Simulation summary

- NiFe [R-3m]: r²SCAN magnetic moment per atom 1.71 Bohr magnetons per atom; vs expt.: Fe0.5Ni0.5 (alloy, Fm-3m): saturation moment per atom = 1.65 μB (magnetisation)